With an estimate of Ce³⁺'s light (r²SCAN+U ΔSCF and a learned potential's force constants), we obtain for La2 O9 Si3 [P-1, No. 2] an estimated Stokes shift of the Ce³⁺ emission of 0.41 eV and an estimated FWHM of each of the two Ce³⁺ emission bands at 300 K of 265 meV.